Simulation summary

When the (012) surface of Er4AlS2 (space group Cmcm) is calculated with DFT-r2SCAN, the work function φ is 3.63 eV.

We ran DFT-r2SCAN on the (221) surface of AgAuZn2 (space group Fm-3m) and found that its specific surface energy is 1.01 J/m².

We ran DFT-r2SCAN on the (001) surface plane of HgRh$_{2}$Mg$_{3}$ (space group P4/mmm) and found that its E$_{ads}$(O) from r2SCAN is -0.67 eV, its CO adsorption energy (r2SCAN) is -1.36 eV and its r2SCAN adsorption energy of O relative to that of CO is 0.689 eV.

We ran DFT-r2SCAN on α-MoSi$_{2}$ (space group I4/mmm) and found that its volume is 13.4 Å3/atom. Experimentally, MoSi2 (I4/mmm) has a volume of 13.42 Å³/atom (diffraction).